DFT results

We ran PBEsol on tetragonal In2GaP3 [I-4m2] (-2% biaxial strain in the (110) plane) and found that its wavenumber of the lowest-lying optical phonon at the Brillouin zone centre (negative if imaginary) is 59.87 cm⁻¹.

When C15 ThRu2 (+2% biaxial strain in the (001) plane) is calculated with PBEsol (remark: without LO-TO splitting), the highest phonon wavenumber at q = 0 (without LO–TO splitting) is 249 cm⁻¹.

We ran HSEsol on monoclinic Li3SbNi2O6 [C2/m] (C2/m order with 56% unlike pairs) and found that its largest atomic spin magnetic moment is 1.687 μ_B. When Li3SbNi2O6 (C2/m) is measured, the ordered moment is 1.62 μB (for Ni, low-temperature neutron powder diffraction).

We ran rSCAN on tetragonal Fe3Co3Ga2C [P4mm] (at 6 GPa) and found that its magnetization M is 1.12 μB per atom.

When monoclinic GeSiN2O [P21] (-1% uniaxial strain along [010]) is calculated with HSE06@PBE, the calculated lowest direct bandgap is 5.329 eV.

We ran rigid-ion Morse (force field) on GeSi3O8 [C2] (-1% biaxial strain in the (001) plane) and found that its atomic volume is 14.1 Å3/atom.

When tetragonal HfSnO4 [I41/amd] is calculated with PBE, the ρ_calc is 7.545 g cm⁻³, the mean nearest-neighbour distance is 1.983 Å, the lattice parameter a is 6.804 Å, the unit-cell edge length c is 6.868 Å and the mean distance d_avg of the 4 nearest atoms from the Sn site is 1.958 Å.

We ran PBE+rVV10L on MgLa2O4 [I4/mmm] (+0.8% uniaxial strain along [110]) and found that its electron band mass is 0.58 m_0.

We ran PBE on CeO [R3m] (remark: not the ground state) and found that its ρ_calc is 6.226 g cm⁻³, its mean nearest-neighbour distance is 2.367 Å, its lattice parameter a is 3.882 Å, its unit-cell edge length c is 19.14 Å and its mean distance d_avg of the 4 nearest atoms from the Ce site is 2.383 Å. In the lab, CeO (Fm-3m) shows a density of 7.9 g/cm³.

When tetragonal In2GaAlAs4 [P-42m] (on the lattice of In2GaAlSb4) is calculated with PBE, the mean nearest-neighbour distance is 2.743 Å and the mean distance d_avg of the 4 nearest atoms from the As site is 2.786 Å.

We ran PBE+D3(BJ) on trigonal WSeTe [P-3m1] (P-3m1 order with 10% unlike pairs) and found that its ρ_calc is 9.879 g cm⁻³ and its mean nearest-neighbour distance is 2.601 Å.

We ran GW (G0W0 from LDA) on AlSb and found that its calculated electronic band gap is 1.65 eV. In the lab, it shows a band gap of 1.62 eV (300 K).

When Cu3AgBr4 [P-43m] (-1% biaxial strain in the (001) plane) is calculated with PBE, the strain energy per atom is 0.453 meV/atom and the half-trace of the in-plane stress tensor (compression negative) is -0.263 GPa.

When β-BiF3 is calculated with B3LYP, the calculated electronic band gap is 6.97 eV.

When monoclinic GeSiO4 [P21] (+1.5% uniaxial strain along [100]) is calculated with r2SCAN, the strain energy per atom is 0.220 meV/atom and the axial stress under uniaxial loading (tensile positive) is 0.694 GPa.

When rhombohedral Pb2SSe [R-3m] (+1.5% shear strain between [1-100] and [0001]) is calculated with PBE (remark: without LO-TO splitting), the highest phonon wavenumber at q = 0 (without LO–TO splitting) is 183 cm⁻¹.

When tetragonal BaCaVO4 [I4mm] is calculated with PET-OMat-S (machine-learned potential), the wavenumber of the lowest-lying optical phonon at the Brillouin zone centre (negative if imaginary) is -54.49 cm⁻¹.

We ran HSE06@PBE on tetragonal BaPbSn2O6 [P4/mmm] (+1.6% uniaxial strain along [110], other dimensions held) and found that its calculated electronic band gap is 2.63 eV.

We ran LDA on tetragonal GeSb2Te4 [I-4m2] (at 1.5 GPa) and found that its atomic volume is 29.3 Å3/atom.

When AlN is calculated with MEAM (force field), the G_VRH is 70.18 GPa, the modulus of elasticity (Hill average) is 191.6 GPa, the energy relative to the rock-salt phase is -66.22 meV/atom, the polycrystalline Poisson's ratio ν (Hill average) is 0.365, the theoretical Vickers hardness (H_v, empirical model) is 10.60 GPa and the polycrystalline longitudinal elastic wave velocity v_l is 10.06 km s⁻¹. Measurements on it find a shear modulus of 127 GPa (ceramic), a Young's modulus of 330 GPa (commercial ceramic), a Poisson's ratio of 0.24 (ceramic), a Knoop hardness of 11.8 GPa (ceramic) and a longitudinal speed of sound of 10400 m/s (single crystal, thickness extensional mode).

We ran PBE+D4 on monoclinic As2Se3 [C2/m] and found that its atomic volume is 23.1 Å3/atom. Experimentally, As2Se3 (C2/m) has a volume of 23.13 Å³/atom (diffraction).

When Fe2Ge [P63/mmc] is calculated with PBEsol, the E_form is -0.09 eV atom⁻¹.

We ran PBEsol on orthorhombic GeTaP2Cl [Ima2] and found that its atomic volume is 20.8 Å3/atom.

When 2H-MoTe2 [P63/mmc] is calculated with GW (G0W0 from PBEsol), the calculated electronic band gap is 0.89 eV. Experimentally, it has a band gap of 1.0 eV (single crystal, resistivity versus temperature).

When BaCaTi2O6 [P4mm] is calculated with rigid-ion Morse (force field) (remark: doubtful: it relaxed to a cell whose proportions differ from the given one's by over 8%; without LO-TO splitting), the highest phonon wavenumber at q = 0 (without LO–TO splitting) is 765 cm⁻¹.

We ran PBE on rhombohedral RuCo2Ni2Si10 [R-3m] (+2% biaxial strain in the (0001) plane, other dimensions held) and found that its mean nearest-neighbour distance is 2.341 Å, its min. Ni–1NN distance is 2.356 Å and its longest center-to-vertex distance in the Ni coordination polyhedron is 2.436 Å.

When trigonal HfMo2ReS8 [P3m1] is calculated with PBE+D3(BJ), the magnetization M is 0.04 μB per atom.

We ran LAK on trigonal ZrTiSe4 [P-3m1] and found that its electronic DOS in a window of about ±0.2 eV centered on the Fermi energy is 0.088 states/eV per atom.

We ran AM05 on rhombohedral Al4PAs3 [R3m] and found that its atomic volume is 22.4 Å3/atom.

We ran PBE+D3(BJ) on orthorhombic NbW2MoSe8 [Pmm2] (-1.2% uniaxial strain along [001]) and found that its atomic volume is 19.9 Å3/atom.

We ran PBEsol on PbCdTe2 [P3m1] (remark: without LO-TO splitting) and found that its highest phonon wavenumber at q = 0 (without LO–TO splitting) is 149 cm⁻¹.

We ran HSEsol on trigonal AgCrS2 [P-3m1] and found that its largest atomic spin magnetic moment is 3.083 μ_B. When AgCrS2 (R3m) is measured, the ordered moment is 2.66 μB (for Cr, 1.5 K, neutron powder diffraction).